Simulation summary

1. Cs<sub>2</sub>S<sub>3</sub> (dicesium trisulfide) (space group #36), (100) slab, 11.4 Å thick film: GGA-PBEsol electron affinity χ 2.84 eV
2. wurtzite AlN (space group P63mc), (10-10) surface, 5.4 Å film: r2SCAN+D3(BJ) electron affinity χ 2.89 eV; vs measured: AlN (wurtzite, P63mc): electron affinity 1.9 eV (298 K)
3. Ga<sub>4</sub>AlP<sub>5</sub> (space group #44), (100) slab, 3.9 Å thick film: SevenNet-l3i5 (machine-learned potential) surface energy σ 0.62 J/m2
4. GeSb<sub>2</sub>Se<sub>2</sub>Te<sub>2</sub> (space group #166): r²SCAN density of states within about 0.2 eV of the Fermi energy 0.104 states/eV per atom
5. NaSi<sub>2</sub>N<sub>3</sub> (space group #36), (110) slab, 9.5 Å thick film: DFT-LDA electron affinity χ 1.66 eV
6. Zr<sub>8</sub>S<sub>12</sub>Te<sub>3</sub>Se, sheet: GGA-PBEsol E<sub>mix</sub> (reference: Zr<sub>2</sub>S<sub>3</sub>Se and Zr<sub>2</sub>S<sub>3</sub>Te sheets of the same type) 1.485 meV atom⁻¹
7. InS (indium monosulfide), substitutional P on the S site in a sheet, 25% P doping: GGA-PBEsol (remark: doubtful) total magnetization of the cell 0.361 Bohr magnetons, largest local spin magnetic moment μ<sub>spin</sub> 0.067 Bohr magnetons
8. CoAg (space group #187): GGA-PBEsol B<sub>0</sub> 156 GPa
9. Sc<sub>5</sub>AlN<sub>6</sub> (space group #10): GGA-PBEsol a 5.414 angstrom, b lattice parameter 3.120 angstrom, c 7.637 angstrom
10. Cs<sub>2</sub>SnBr<sub>2</sub>I<sub>4</sub> (space group #44), (110) slab, 13.2 Å thick film: GGA-PBEsol average nearest-neighbor distance 2.993 angstrom, distance between the top and bottom atomic planes of the slab 10.03 angstrom, minimum distance between any two atoms 2.627 angstrom
11. Mo3S4Te2, neutral S vacancy (site 3 of 4) in a sheet, 27-atom cell, from the pure elements: GGA-PBEsol formation energy E<sub>f</sub> 3.22 eV
12. ZrMoS<sub>4</sub> (space group #187), neutral antisite Mo on the S sublattice (next to 3 Mo), 24-atom cell, μ<sub>i</sub> = μ<sub>i</sub>(pure element): optB88-vdW formation energy E<sub>f</sub> 4.20 eV
13. HfZr<sub>3</sub>O<sub>8</sub> (space group #115), substitutional N on the O site (site 2 of 4), 12.5% N doping: GGA-PBE theoretical largest gap near E<sub>F</sub> 1.214 eV, theoretical highest occupied to lowest unoccupied eigenvalue gap 0.192 eV
14. Ti<sub>3</sub>NiO<sub>6</sub> (space group #146): GGA-PBE a 5.052 angstrom, c 14.17 angstrom
15. NiAg (space group P-6m2): r²SCAN electron spin polarization in an energy window around E<sub>F</sub> -62.07 %
16. Pb2ZrTiO6 (space group Pmm2), neutral O vacancy (next to 2 Zr), 30-atom cell, from the pure elements: MACE-MPA-0 (machine-learned potential) (remark: doubtful: it relaxed to a cell whose proportions differ from the given one's by over 8%) formation energy E<sub>f</sub> 5.34 eV
17. Ge<sub>3</sub>Si<sub>3</sub>N<sub>8</sub> (space group #174), neutral antisite Si on the Ge sublattice, 28 atoms per supercell: DFT-LDA theoretical largest gap near E<sub>F</sub> 3.421 eV, theoretical highest occupied to lowest unoccupied eigenvalue gap 3.421 eV
18. Hf<sub>3</sub>ZrO<sub>8</sub> (space group #71): GGA-PBE E<sub>form</sub> -3.51 eV/atom
19. beta-NaFeO2-type lithium gallium sulfide, (010) slab, 7.9 Å thick film: PBE0@PBE electron affinity χ 2.72 eV
20. HfSnS<sub>4</sub> (space group #156), substitutional P on the S site (site 3 of 4), 25% P doping: DFT-LDA (remark: doubtful) total magnetization of the cell 0.047 Bohr magnetons, largest local spin magnetic moment μ<sub>spin</sub> 0.016 Bohr magnetons
21. cubic perovskite cesium strontium chloride: GGA-PBEsol V/N 35.3 Å^3/atom
22. Cs<sub>2</sub>NF (space group #44), (100) slab, 7.4 Å thick film: GGA-PBE (remark: doubtful: it includes the strain energy of another functional's geometry) surface energy σ 0.00 J/m2
23. Ti2N2O (space group Cmc21), (110) surface, 20.8 Å film: HSE (remark: doubtful: the cells may differ in a second way, such as a distortion that only some of them made, so their differences needn't come from the stated change) theoretical E<sub>g</sub> (direct) 1.997 eV
24. SbInSeTe<sub>2</sub> (space group #160), sheet, 1 layer thick: DFT-LDA theoretical E<sub>g</sub> (direct) 0.641 eV
25. Al2PAs (space group R3m), (11-20) surface, 3.9 Å film: DFT-LDA (remark: doubtful: it includes the strain energy of another functional's geometry) surface energy σ 0.80 J/m2
26. MgSe (magnesium selenide), (11-20) film, approximately 8 Å thick: r²SCAN ionization potential (IP) 6.59 eV
27. BaBiO<sub>2</sub>Br (space group #107), (100) slab, 8.1 Å thick film: SCAN electron affinity χ 2.77 eV
28. SnPtSSe3 (space group P3m1), Sb substituting for Se (site 1 of 3), 1 in 12: PBE+D3(BJ) density of states within about 0.4 eV of the Fermi energy 0.290 states/eV per atom
29. Sb<sub>2</sub>S<sub>3</sub> (antimony(III) sulfide) (space group #166), sheet, number of layers: 2: r2SCAN+D4 theoretical VBM–CBM gap 0.65 eV; vs measured: bulk Sb2S3 (orthorhombic stibnite, Pnma): band gap 1.7 eV (single crystal, optical absorption)
30. InGaSeTe (space group R3m): PET-OMAD-S+D3(BJ) (machine-learned potential) minimum optical phonon frequency ω<sub>min</sub> at the Γ point (imaginary modes negative) 12.89 cm-1
31. tetradymite-type Sb<sub>2</sub>SeTe<sub>2</sub> (space group #166), sheet, number of layers: 3: LDA (VWN) theoretical VBM–CBM gap 0.23 eV; vs measured: bulk Sb2SeTe2 (R-3m): band gap 0.34 eV (296 K, optical transmission)
32. As<sub>2</sub>Se<sub>3</sub> (arsenic(III) selenide), sheet: WC (remark: doubtful: it includes the strain energy of another functional's geometry) E<sub>form</sub> -0.03 eV/atom